DFT results

Q: What does DFT-r2SCAN give for SrFeReN4 (P-42c)?
A: The E_f is -0.4 eV atom⁻¹.

Q: What does r2SCAN+rVV10 fit to orders give for FeGaS3 (Cmc21) (transition: Néel)?
A: The Curie–Weiss temperature ΘCW from exchange parameters fitted to magnetic orderings is -2740 K, the spin-wave bandwidth (total-energy mapping method) is 249 meV and the magnon velocity from energy mapping is 105.2 km s⁻¹.

Task: estimate the r2SCAN+rVV10 result for K2TcI6 (Fm-3m).
Answer: crystal density 4.46 g cm⁻³, ΔE vs. competing phases 23 meV/atom and energy of cohesion 2.79 eV atom⁻¹

Task: estimate the DFT-r2SCAN result for Sr3Co2N4 (I4/mmm).
Answer: E_f -0.5 eV atom⁻¹

Task: estimate the r2SCAN+rVV10 result for ThOsI (P63/mmc) (remark: the magnetic order is undecided).
Answer: maximum on-site magnetic moment 0.20 μ_B, volume magnetization μ0M 0.07 T, absolute spin polarisation at the Fermi level 16 % and energy by which FM order is favored over the best competing order 2 meV per magnetic atom

Q: What does r2SCAN+U+rVV10 give for K2LiMoCl6 (R3)?
A: The calculated band gap is 3.5 eV.

Q: What does r2SCAN+rVV10 give for CsBr2F (P21/m)?
A: The magnetization M is 0.0 μB per atom.

Task: estimate the r2SCAN+U result for Li13Co6RuO20 (P1).
Answer: ΔE vs. competing phases 43 meV/atom

Task: estimate the DFT-HSE06 result for LiNdSe2 (R-3m) (remark: 4f levels left out).
Answer: calculated band gap 2.0 eV

Q: What does r2SCAN+U give for CsCoFeO4 (I-4)?
A: The mean atomic volume is 20 Å³ per atom.

Task: estimate the DFT-PBE result for HgTiO3 (R-3c).
Answer: calculated direct band gap 1.39 eV

Q: What does DFT-r2SCAN give for Cs2AcSe2 (R-3m)?
A: The crystal density is 4.32 g cm⁻³, the ΔE vs. competing phases is 25 meV/atom, the energy of cohesion is 3.65 eV atom⁻¹ and the total density of states (TDOS) at EF is 0.51 per eV per atom.

Q: What does DFT-r2SCAN give for AlV2S4 (I41md)?
A: The maximum on-site magnetic moment is 1.97 μ_B, the volume magnetization μ0M is 0.00 T and the energy by which FM order is favored over the best competing order is -47 meV per magnetic atom.

Q: What does DFT-r2SCAN give for CaZrSe3 (Pnma)?
A: The calculated band gap is 1.1 eV.

Q: What does r2SCAN+D4 give for VMoS2Br2 (Imm2)?
A: The maximum on-site magnetic moment is 1.10 μ_B, the volume magnetization μ0M is 0.09 T and the energy by which FM order is favored over the best competing order is 1 meV per magnetic atom.

Task: estimate the PBEsol+DMFT at 600 K with a fixed double counting, paramagnetic result for ThCo3Cu2 (P6/mmm) (double counting: fixed, kelvin: 600).
Answer: calculated paramagnetic-phase band gap from dynamical mean-field theory 0.0 eV, mass enhancement m*/m from DFT+DMFT 2.2, γ per formula unit (DMFT) 65.4 mJ/(mol K²), maximum persistent local magnetic moment along one axis in the paramagnetic state (DMFT) 0.6 μ_B and largest instantaneous local magnetic moment along one axis from DMFT 1.54 μ_B

Task: estimate the r2SCAN+U result for Ni2F5 (P-1).
Answer: E_f -2.0 eV atom⁻¹

Task: estimate the DFT-PBE result for BaZnSi (I41md).
Answer: mean atomic volume 27 Å³ per atom
As measured, BaZnSi (P63/mmc) has a volume of 26.90 Å³/atom (diffraction).

Q: What does r2SCAN+D4 give for (NH4P)(PNH2F2) (Pc)?
A: The E_f is -0.7 eV atom⁻¹.

Task: estimate the DFT-r2SCAN result for CsPdF3 (I4/mcm).
Answer: crystal density 5.49 g cm⁻³, ΔE vs. competing phases 60 meV/atom and energy of cohesion 3.57 eV atom⁻¹

Task: estimate the G0W0@r2SCAN result for Ba3GeO5 (I4/mcm).
Answer: smallest vertical quasi-particle gap at the G₀W₀ level with an r²SCAN reference 5.20 eV and energy of the minimum direct gap above Eg in r²SCAN-based G₀W₀ 0.00 eV

Task: estimate the r2SCAN+rVV10 result for Sb2S3 (Cm).
Answer: crystal density 4.29 g cm⁻³, ΔE vs. competing phases 35 meV/atom and energy of cohesion 3.25 eV atom⁻¹
In experiments on Sb2S3 (Pnma), the cohesive energy is 3.12 eV per atom (heats of formation). In experiments on Sb2S3 (black, Pnma), the density is 4.64 g/cm³ (298 K).

Task: estimate the DFT-r2SCAN result for Na2Ag2Sn (Fdd2).
Answer: calculated band gap 0.1 eV

Task: estimate the DFT-r2SCAN result for ThFe4P12 (Im-3).
Answer: bulk elastic modulus 171 GPa

Q: What does DFT-r2SCAN give for LiMgVO4 (I-4)?
A: The mean atomic volume is 13 Å³ per atom.
In the lab, LiMgVO4 (Cmcm) shows a volume of 10.80 Å³/atom (293 K, diffraction).

Q: What does r2SCAN+rVV10 give for Pb3O4 (Pnnm)?
A: The mean atomic volume is 18 Å³ per atom.
In experiments on Pb3O4 (Pbam), the volume is 18.17 Å³/atom (140 K, diffraction).

Task: estimate the DFT-r2SCAN result for CrNiP2 (P21/m).
Answer: mean atomic volume 12 Å³ per atom

Task: estimate the DFT-PBE result for NaSrAs (P4/nmm).
Answer: calculated direct band gap 0.71 eV

Q: What does DFT-r2SCAN give for Ti3TaC4 (I4/mmm)?
A: The calculated band gap is 0.0 eV.

Q: What does DFT-HSE06 give for Ba2Mn2CuAlP4 (P42/nmc)?
A: The electronic band gap at the HSE06 level is 0.76 eV.

Task: estimate the r2SCAN+rVV10 result for MnClF (Pmmn).
Answer: E_f -2.2 eV atom⁻¹

Task: estimate the optB86b-vdW result for Pt2SeI2 (I-4m2).
Answer: mean atomic volume 28 Å³ per atom